First-principles data

According to DFT-PBEsol, PuIn3 (space group Pm-3m) has a volume of 23.8 Å³/atom.
At the DFT-PBEsol level, LiIrSn2O6 (space group R3) shows a volume of 11.3 Å³/atom.
According to DFT-r2SCAN, TaNbAl6 (space group Cmmm) has a volume of 15.7 Å³/atom.
According to MS0, SrZrPI (space group R3m) has a volume of 27.8 Å³/atom.
According to optPBE-vdW, Y3ScS4 (space group Pm-3m) has a volume of 20.6 Å³/atom.
At the DFT-PBEsol level, Mo2ZnC (space group R-3m) shows a volume of 13.0 Å³/atom.
According to PET-OMat-S (machine-learned potential), RhPtNiGa (space group F-43m) has a volume of 13.7 Å³/atom.
According to DFT-PBEsol, Co2Pt5Ni3 (space group C2/m) (-0.8% biaxial strain in the (001) plane) has a volume of 12.8 Å³/atom.
At the rev-vdW-DF2 level, HfTaSnSe6 (space group Cm) (at 3 GPa) shows a volume of 22.9 Å³/atom.
According to optB88-vdW, NbRuIrCu (space group Pmmm) has a volume of 14.6 Å³/atom.
According to SevenNet-0 (machine-learned potential), Pt3Ni2GeSi4 (space group Amm2) (remark: doubtful: it relaxed to a cell whose proportions differ from the given one's by over 8%) has a volume of 14.7 Å³/atom.
At the PET-OMat-S (machine-learned potential) level, Ga3AlBSb5 (space group R3m) shows a volume of 27.7 Å³/atom.
At the DFT-r2SCAN level, Cu2ZnGeTe4 (space group C2) shows a volume of 27.2 Å³/atom.
At the GFN1-xTB (tight binding) level, GaAl5P6 (space group P31m) (-0.5% uniaxial strain along [11-20]) shows a volume of 21.5 Å³/atom.
At the SevenNet-0 (machine-learned potential) level, Sn2Si5C6Ge (space group R3m) (at 2.5 GPa) shows a volume of 13.2 Å³/atom.
According to DFT-PBEsol, Hf2Ir2Co2InGa (space group P-4m2) (P-4m2 order with 100% unlike pairs) has a volume of 15.2 Å³/atom.
According to rev-vdW-DF2, tin monosulfide (space group P21/m) (-2% biaxial strain in the (001) plane) has a volume of 23.6 Å³/atom. In experiments on unstrained SnS (Pnma), the volume is 24.54 Å³/atom (diffraction).
According to rev-vdW-DF2, ScGe3BiTe6 (space group R3m) has a volume of 29.6 Å³/atom.
According to SevenNet-0 (machine-learned potential), AlPO4 (space group P6422) has a volume of 14.6 Å³/atom. In the lab, AlPO4 (P3121) shows a volume of 12.89 Å³/atom (diffraction).
According to DFT (LDA), CeNi2Al3 (space group P6/mmm) has a volume of 15.4 Å³/atom.
At the rev-vdW-DF2 level, chromium disulfide (space group Fmm2) shows a volume of 16.2 Å³/atom.
According to PET-OMAD-S (machine-learned potential), cubic antiperovskite Ca3GeO (space group Pm-3m) (+2% biaxial strain in the (001) plane) has a volume of 21.0 Å³/atom. In the lab, unstrained Ca3GeO (Pm-3m) shows a volume of 21.14 Å³/atom (diffraction).
At the HSEsol level, CrMnAs2 (space group Pmn21) (remark: doubtful: it relaxed to a cell whose proportions differ from the given one's by over 8%) shows a volume of 17.1 Å³/atom.
At the MACE-MPA-0 (machine-learned potential) level, Zr2PtNi (space group P21/m) shows a volume of 18.2 Å³/atom.
According to PET-OMAD-S (machine-learned potential), In4PAs2Sb (space group I-4) has a volume of 29.0 Å³/atom.
At the HSE06+D3 level, carbon dioxide (space group P42/mnm) (remark: doubtful: two programs disagree under rVV10) shows a volume of 15.2 Å³/atom. When CO2 (Pa-3) is measured, the volume is 14.82 Å³/atom (150 K, diffraction).
At the PET-MAD-S 1.6 (machine-learned potential) level, Ge2SnTe4 (space group C2/m) (-0.8% biaxial strain in the (001) plane) shows a volume of 30.3 Å³/atom.
According to DFT-PBEsol, Nb5Se4 (space group I4/m) has a volume of 18.4 Å³/atom.
At the DFT-PBEsol level, InB6N4As3 (space group Imm2) (-2.4% biaxial strain in the (010) plane) shows a volume of 9.8 Å³/atom.
According to DFT-PBEsol, TiNb3Co7Cu (space group R3m) (-4.5% uniaxial strain along [11-20]) has a volume of 12.0 Å³/atom.
According to DFT-HSE06, Ni2Cu3 (space group Immm) (remark: doubtful) has a volume of 11.8 Å³/atom.
At the DFT-r2SCAN level, MnS (space group P63mc) (remark: not the ground state) shows a volume of 22.5 Å³/atom. Experimentally, MnS (F-43m) has a volume of 21.95 Å³/atom (diffraction).